DFT results

Calculations on the (010) surface of MgCdZn2S4 (space group Cm) (5.9 Å film) with r²SCAN yield an ionization potential of 6.4 eV.
Calculations on the (10-10) surface of Mg3Cd3S3Te2Se (space group P31m) (19.5 Å film) with HSE06@PBE yield an ionization potential of 6.4 eV.
Calculations on the (1 1 0) face of B1 HNa (8.5 Å thick layer) with r²SCAN+D3(BJ) yield an ionization potential of 4.2 eV.
With optB86b-vdW, we obtain for a nanosheet of BiSbTe<sub>3</sub> (space group No. 160) (thickness 1 layer) an ionization potential of 5.2 eV.
With PBE, we obtain for a (0001) slab of AgCu<sub>3</sub>O<sub>2</sub> (film thickness ~12 Å, plane indexed on the ordered lattice, S replacing the outermost O atoms) an ionization potential of 5.2 eV.
Calculations on the (10-10) face of AuO<sub>2</sub>Sc (space group No. 194) (8.4 Å thick layer) with WC yield an ionization potential of 5.1 eV.
With HSE06, we obtain for the (1 1 0) face of ordered Mg<sub>0.75</sub>Zn<sub>0.25</sub>O (space group No. 123) (8.5 Å thick layer) an ionization potential of 6.0 eV.
With PBE, we obtain for the (10-10) face of AlIn<sub>5</sub>N<sub>6</sub> (space group No. 157) (10.5 Å thick layer) an ionization potential of 5.3 eV.
Calculations on the (110) surface of zinc-blende CdTe (space group F-43m) (9.1 Å film) with vdW-DF yield an ionization potential of 5.3 eV. In the lab, it shows an ionisation energy of 5.8 eV ((110) face).
With PBEsol, we obtain for the (1 1 0) face of ordered Zr<sub>0.5</sub>Ti<sub>0.5</sub>O<sub>2</sub> (space group No. 12) (7.4 Å thick layer) an ionization potential of 7.1 eV.
Calculations on the (1 0 0) face of GaIn<sub>2</sub>Sb<sub>3</sub> (space group No. 44) (9.0 Å thick layer) with r²SCAN yield an ionization potential of 4.8 eV.
With PBEsol, we obtain for the (1 1 0) face of chalcopyrite AgGaS<sub>2</sub> (6.0 Å thick layer) an ionization potential of 6.0 eV.